Compound  Symmetry  experiment  Theory  Result
tetragonal TlS  I4/mcm  volume 25.76 Å³/atom (diffraction)  RPBE  average volume per atom 30.5 A^3/atom
Mo2Hf  No. 227  formation enthalpy -19.2 kJ/mol (powder, high-temperature direct synthesis calorimetry)  r²SCAN-L  E_form -0.16 eV atom⁻¹
SrLiBO3  No. 14  -  vdW-DF-cx  E_form -2.74 eV atom⁻¹
B1 RbBr  -  zone-centre TO phonon 10.9 meV  RPBE  TO phonon frequency at Γ 62.1 cm^-1
rocksalt NaI  -  formation enthalpy -287.7 kJ/mol (compiled standard enthalpy)  MACE-MPA-0 (a learned potential that was trained on PBE), at its own relaxed structure and not DFT's  E_form -1.28 eV atom⁻¹
chalcopyrite AlAgTe2  -  a = 6.309, c = 11.85 Å (chalcopyrite, 298 K)  GGA-PBEsol  cell parameter a 6.290 Å; unit cell dimension c 12.104 Å
full-Heusler InMnCu2  -  volume 14.80 Å³/atom (diffraction)  PBE+D3  average volume per atom 14.3 A^3/atom
rocksalt MnO  -  cohesive energy 4.75 eV per atom (rock-salt)  r²SCAN  binding energy per atom relative to free atoms 4.90 eV atom⁻¹
Magnéli phase Ti4O7  -  formation enthalpy -3404.5 kJ/mol (single crystal, 298.15 K, 3rd law equilibria)  r²SCAN+D4  E_form -3.32 eV atom⁻¹
Be2SiO4  R-3  band gap 8.5 eV (single crystal, 300 K, estimate from VUV reflection and luminescence excitation spectra)  BEEF-vdW  calculated Eg (direct) 6.04 eV
ferroelectric NaNO2  -  bulk modulus 21.9 GPa (single crystal, X-ray diffraction in a diamond anvil cell)  revPBE+D3  B0 26 GPa
Co3S4  No. 227  a = 9.401 Å (linnaeite, spinel type, 298 K, X-ray diffraction)  rev-vdW-DF2  cell parameter a 9.255 Å